Computed values

With DFT-r2SCAN, we obtain for rutile CrO2 [P42/mnm] a volume per atom of 9.4 Å3/atom. Measurements on it find a volume of 9.50 Å³/atom (diffraction).
With r²SCAN+U, we obtain for TiO (titanium monoxide) [Pm-3m] a volume per atom of 11.4 Å3/atom. Measurements on TiO (Fm-3m) find a volume of 9.11 Å³/atom (diffraction).
With r²SCAN+rVV10, we obtain for HgSnGeAs2 [Imma] a volume per atom of 27.2 Å3/atom.
Calculations on Sc2Ge2Te5 [Cm] with r²SCAN+rVV10 yield a volume per atom of 28.6 Å3/atom.
With r²SCAN+rVV10, we obtain for FeSnAs [P4/nmm] a volume per atom of 19.5 Å3/atom.
With DFT-r2SCAN, we obtain for V2Fe4SnGe [P4/mmm] a volume per atom of 12.8 Å3/atom.
With DFT-r2SCAN, we obtain for Mo3NH2 [P-6m2] a volume per atom of 9.1 Å3/atom.
With r²SCAN+U, we obtain for LiZn2CoMn2O8 [Cmc21] a volume per atom of 9.7 Å3/atom.
Calculations on delafossite LaCuO2 [R-3m] with r²SCAN+U+rVV10 yield a volume per atom of 18.0 Å3/atom. In the lab, LaCuO2 (R-3m) shows a volume of 18.10 Å³/atom (diffraction).
Calculations on ZrW [R-3m] with DFT-r2SCAN yield a volume per atom of 19.8 Å3/atom.
Calculations on Mg2HgZnTe4 [I-4] with r²SCAN+rVV10 yield a volume per atom of 32.3 Å3/atom.
With DFT-r2SCAN, we obtain for CaMg3Nb5 [P4/nmm] a volume per atom of 21.5 Å3/atom.
Calculations on PbF4 (lead tetrafluoride) [I4/mmm] with DFT-r2SCAN yield a volume per atom of 14.7 Å3/atom. Experimentally, it has a volume of 14.48 Å³/atom (diffraction).
With DFT-HSE06, we obtain for Ba2V3(PF6)F18 [R3] (spin polarisation off) a volume per atom of 28.5 Å3/atom.
With DFT-r2SCAN, we obtain for SrCr3Ga5 [P3m1] a volume per atom of 18.5 Å3/atom.
With r²SCAN+U, we obtain for CoMn2O5 [P-1] a volume per atom of 10.5 Å3/atom.
With r²SCAN+U, we obtain for Zn2GaMoO5 [R3m] a volume per atom of 11.5 Å3/atom.
Calculations on CuNiFeKrS4 [P21/c] with r²SCAN+rVV10 yield a volume per atom of 21.3 Å3/atom.
With DFT-r2SCAN, we obtain for CaPtOF2 [Pmn21] a volume per atom of 13.3 Å3/atom.
With DFT-r2SCAN, we obtain for MnAl2Sn [Pmmn] a volume per atom of 17.3 Å3/atom.
Calculations on La2MgGeO6 [Fdd2] with DFT-r2SCAN yield a volume per atom of 11.8 Å3/atom.
Calculations on Cu2Zn3S4 [C2] with r²SCAN+rVV10 yield a volume per atom of 17.8 Å3/atom.
With r²SCAN+U, we obtain for CaY2NiO5 [P21/c] a volume per atom of 12.8 Å3/atom.
With DFT-r2SCAN, we obtain for TiMo3Sn2 [P4/mmm] a volume per atom of 17.9 Å3/atom.
Calculations on Na3LuBr6 [C2/m] (no spin) with r²SCAN+rVV10 yield a volume per atom of 29.5 Å3/atom.
With DFT-r2SCAN, we obtain for Sr3RhO5 [P21/m] a volume per atom of 14.9 Å3/atom.
With r²SCAN+rVV10, we obtain for MgIrAs2Se6 [P-31m] a volume per atom of 22.9 Å3/atom.
Calculations on ThMo2Tc3O14 [R-3m] with r²SCAN+U yield a volume per atom of 15.6 Å3/atom.
Calculations on Nb4Cr3Cu3 [P4/mmm] with DFT-r2SCAN yield a volume per atom of 15.4 Å3/atom.
Calculations on ZnIn2SiN4 [Pna21] with DFT-r2SCAN yield a volume per atom of 12.7 Å3/atom.
With r²SCAN+rVV10, we obtain for Bi2MnSnS6 [R3] a volume per atom of 23.8 Å3/atom.
Calculations on Mg3NbO5 [P-1] with DFT-r2SCAN yield a volume per atom of 10.8 Å3/atom.